DFT results

formula  space group  case  theory  atomic volume [A^3/atom]  experiment
Sr3Ru2O7  I4/mmm  -2.4% biaxial strain in the (001) plane  r²SCAN  12.8  unstrained Sr3Ru2O7 (I4/mmm): volume 12.96 Å³/atom (diffraction)
MnZnF4  P21212  -  HSE  12.3  -